First-principles data

DFT-r2SCAN run on Cu3SiO5 (space group Pc) finished: heat of formation = -1.49 eV per atom
DFT-r2SCAN run on Ba3(BO3)2 (space group R-3m), no spin finished: heat of formation = -3.00 eV per atom
DFT-r2SCAN run on orthorhombic RhBa3As3 (space group Pnma) finished: heat of formation = -1.06 eV per atom
DFT-r2SCAN run on orthorhombic Ga3YGe (space group Pnma) finished: heat of formation = -0.48 eV per atom
DFT-r2SCAN run on orthorhombic VAl2O4 (space group Imma) finished: heat of formation = -2.95 eV per atom
r2SCAN+rVV10 run on monoclinic Ga2O5Se (space group P2_1/c) finished: heat of formation = -1.60 eV per atom
DFT-r2SCAN run on orthorhombic AgTlS (space group Pnma) finished: heat of formation = -0.29 eV per atom; vs observed: formation enthalpy = -72.91 kJ/mol (298 K, EMF)
DFT-r2SCAN run on ScGa3N4 (space group P3m1) finished: heat of formation = -1.00 eV per atom
r2SCAN+rVV10 run on SnMoO3 (space group P-1) finished: heat of formation = -1.81 eV per atom
DFT-r2SCAN run on MgBeO2 (space group Pca21) finished: heat of formation = -2.93 eV per atom
DFT-r2SCAN run on monoclinic Ga2YLaO6 (space group C2) finished: heat of formation = -2.99 eV per atom
r2SCAN+U run on triclinic PdNiBa2O5 (space group P-1) finished: heat of formation = -1.88 eV per atom
DFT-r2SCAN run on orthorhombic TiAg2O3 (space group Cmc2_1) finished: heat of formation = -1.64 eV per atom
DFT-r2SCAN run on rhombohedral VTaTi2N6 (space group R3) finished: heat of formation = -1.18 eV per atom
r2SCAN+rVV10 run on monoclinic Au3SbSe4 (space group C2/m), no spin finished: heat of formation = -0.10 eV per atom
r2SCAN+U+rVV10 run on triclinic CuCoO5As (space group P-1) finished: heat of formation = -1.18 eV per atom
r2SCAN+rVV10 run on rhombohedral Th2PTe (space group R-3m) finished: heat of formation = -1.54 eV per atom
r2SCAN+rVV10 run on monoclinic Si3B10C (space group Cm) finished: heat of formation = 0.03 eV per atom
DFT-r2SCAN run on hexagonal Cr3TiEuAs5 (space group P6_3/mmc) finished: heat of formation = -0.72 eV per atom
DFT-r2SCAN run on tetragonal Nb2Ta (space group I4/mmm) finished: heat of formation = 0.00 eV per atom
DFT-r2SCAN run on hexagonal Ge3MoN3 (space group P6_3/mmc) finished: heat of formation = 0.25 eV per atom
r2SCAN+U run on triclinic AlCoCu4Li2Cs4F24 (space group P1) finished: heat of formation = -2.49 eV per atom
DFT-r2SCAN run on triclinic SnInNb (space group P-1) finished: heat of formation = -0.11 eV per atom
DFT-r2SCAN run on Co4Si3 (space group Pnma) finished: heat of formation = -0.37 eV per atom